CaAl2S3 (C2/m); r2SCAN meta-GGA; energy of formation -1.42 eV/atom
tantalum vanadium carbide Ta3V3C (I4_1/amd); r2SCAN meta-GGA; bulk modulus 202 GPa
magnesium silver boride Mg2AgB2 (R-3m); r2SCAN meta-GGA; density 4.49 g/cm³; energy above competing phases 60 meV/atom; cohesive energy 3.87 eV/atom; states at Fermi level 0.29 per eV per atom
(11-1) BeGeLi3P3 surface (Cm); r2SCAN meta-GGA; surface energy 0.58 J/m2
Ba6PtTi2O11 (Immm); r2SCAN+rVV10 with independent particles and HSE06's gap, at long wavelengths; long-wave birefringence by independent particles 0.060; long-wave refractive index by independent particles 2.16
potassium thallium tantalum oxide KTlTa2O6 (Fm-3m); r2SCAN meta-GGA; energy of formation -2.65 eV/atom
lead magnesium selenide PbMgSe2 (R-3m); r2SCAN+rVV10; energy of formation -1.03 eV/atom
silver cadmium tin sulfide Ag2CdSnS4 (Pc); r2SCAN meta-GGA; shear modulus 14 GPa; Young's modulus 38 GPa
SnBi2 (P-3m1); r2SCAN+rVV10; bulk modulus 55 GPa
Mg2SnN (Pbcm), (110) surface; r2SCAN meta-GGA (remark: perhaps lowered by a distortion); surface energy 0.82 J/m2
hafnium titanium oxide Hf2TiO6 (Pbcn); DD-r2SCANH with spin-orbit coupling; excess of the least direct gap over the band gap by DD-r2SCANH 0.01 eV
In4Te2S (Pnnm), temperature: 300; r2SCAN+rVV10; share of the heat-carrying phonons' scattering that is by four-phonon collisions at 300 K by the Boltzmann equation in r2SCAN 20.0 %; free path beyond which half of the heat is carried at 300 K by the Boltzmann equation in r2SCAN 10.6 nm
Ga6ON5 (R3m); r2SCAN meta-GGA; energy of formation -0.81 eV/atom
Cd2IP (I-42d); DD-r2SCANH with spin-orbit coupling; excess of the least direct gap over the band gap by DD-r2SCANH 0.00 eV
Sc2MoC2N (P63/mmc), (10-14) surface; r2SCAN meta-GGA; surface energy 1.96 J/m2
VWMo (P3m1), (11-20) surface; r2SCAN meta-GGA; work function 4.69 eV
sodium aluminum fluoride NaAlF4 (Cmcm), (010)-oriented surface; r2SCAN meta-GGA; ionization energy 8.19 eV
sodium cadmium aluminum telluride NaCd2AlTe4 (I-42m); r2SCAN meta-GGA; shear modulus 11 GPa; Young's modulus 29 GPa
AsIn3Se4Zn (P1); r2SCAN+rVV10; volume 27.3 Å³/atom
rock-salt OZn (Fm-3m); Boltzmann equation in the hybrid HSE06; share of the lattice thermal conductivity that is tunnelling between modes at 300 K by the Boltzmann equation in HSE06 4.07 %; ratio of the best direction's lattice thermal conductivity to the worst's at 300 K by the Boltzmann equation in HSE06 1.00; lattice thermal conductivity in its worst direction at 300 K by the Boltzmann equation in HSE06 10.03 W/(m K); mean width of the phonons, as a share of their frequency, at 300 K by the Boltzmann equation in HSE06 6.25 %; mean lattice thermal conductivity in HSE06 at 300 K 10.0 W/(m K); vs experiment: OZn (P63mc): thermal conductivity = 54 W/(m K) (300 K, handbook value)
lithium cadmium indium arsenide LiCdIn3As4 (P-4m2); r2SCAN+rVV10; volume 25.6 Å³/atom
BiK2Ni2O12V3 (I4_1/acd); r2SCAN+U; net moment 0.00 μB/atom
hafnium niobium sulfide HfNb2S9 (P2_1/m), wavelength: 633, thickness: 10; r2SCAN, from the optical spectrum; plasma energy of the free electrons 4.20 eV
Be4CuFO4 (P3m1); r2SCAN+U; net moment 0.00 μB/atom